DFT results

## VIrGa (space group P-62m, no. 189)
r2SCAN results
atomic volume: 14.0 A^3/atom

## Ag₄Pd₂InSb (space group Immm, no. 71)
PET-OMAD-S (machine-learned potential) results
atomic volume: 17.4 A^3/atom

## HfNi₆Ge₆ (space group P6/mmm, no. 191)
PET-OMat-S (machine-learned potential) results
atomic volume: 13.6 A^3/atom

## LuCl₂Br (space group C2/m, no. 12)
r²SCAN+D3(BJ) results
atomic volume: 29.9 A^3/atom

## Pt₅Zn₄Ga (space group P4/mmm, no. 123)
r2SCAN results
atomic volume: 14.3 A^3/atom

## TiZr₈ (space group P6/mmm, no. 191)
r²SCAN+rVV10 results
atomic volume: 22.1 A^3/atom

## Sc3GeN (space group P4/mbm)
r2SCAN results
atomic volume: 16.5 A^3/atom

## Sr₂PtIn₆ (space group P-3m1, no. 164)
PBEsol results
atomic volume: 25.4 A^3/atom

## Mn4RhAu3Sb4 (space group P-43m)
PBEsol results
atomic volume: 20.5 A^3/atom

## TiWB₂ (space group Amm2, no. 38)
PBEsol results
atomic volume: 10.1 A^3/atom

## Sr₄Pd₃AuZn₄ (space group Pm, no. 6)
HSE06 results
atomic volume: 23.2 A^3/atom

## Ag₂In₂GeO₆ (space group C2/m, no. 12)
PBEsol results
atomic volume: 14.6 A^3/atom

## BaRuO3 (space group P63mc)
PBEsol results
atomic volume: 14.2 A^3/atom
measured: BaRuO3 (R-3m): volume = 13.78 Å³/atom (diffraction)

## Sc6BiO12 (space group R-3)
r2SCAN results
atomic volume: 11.8 A^3/atom

## La₆IrNi (space group P-1, no. 2)
r2SCAN results
atomic volume: 34.8 A^3/atom

## Y₃Cu₄Si₂Ge₂ (space group Cm, no. 8)
PBEsol results
atomic volume: 16.7 A^3/atom

## Cu₃AgCd₂Si₂Te₈ (space group C2, no. 5)
HSE06 results
atomic volume: 29.1 A^3/atom

## Mo2Si3Ge (space group Amm2)
PBEsol results
atomic volume: 13.7 A^3/atom

## Be₂Ge₂PAs₃ (space group C2, no. 5)
GAM results
atomic volume: 20.1 A^3/atom

## Pd5Se2 (space group C2/c)
r2SCAN results
atomic volume: 16.4 A^3/atom

## Au₄InSn₂ (space group Pbam, no. 55)
r2SCAN results
atomic volume: 22.7 A^3/atom

## Sr₃CaFePtO₈ (space group Amm2, no. 38)
PBEsol results
atomic volume: 13.1 A^3/atom

## Nb3CN2 (space group P-62m)
r2SCAN results
atomic volume: 11.0 A^3/atom

## AuAlTe2 (space group I-42d)
LDA results
atomic volume: 29.1 A^3/atom

## Y3GaSe6 (space group Cmc21)
r2SCAN results
atomic volume: 26.2 A^3/atom

## MgCdZnHgS₄ (space group I-4, no. 82)
HSE06 results
atomic volume: 23.4 A^3/atom

## Rb₃Ag₃As₂ (space group R-3m, no. 166)
r2SCAN results
atomic volume: 30.1 A^3/atom

## ScAlO3 perovskite (space group Pnma)
HSE06 results
atomic volume: 9.2 A^3/atom
measured: volume = 9.30 Å³/atom (283 K, diffraction)

## CaMgCu (space group P4/nmm, no. 129)
PET-OMat-S (machine-learned potential) results
atomic volume: 23.2 A^3/atom

## CsMgBr₃ (cesium magnesium tribromide) (space group P6₃/mmc, no. 194)
MACE-MPA-0 (machine-learned potential) results
atomic volume: 34.8 A^3/atom

## PbMn₂Br₆ (space group C2/m, no. 12)
rVV10 results
atomic volume: 30.1 A^3/atom

## SrZnOTe (space group P63mc)
PBEsol results
atomic volume: 22.8 A^3/atom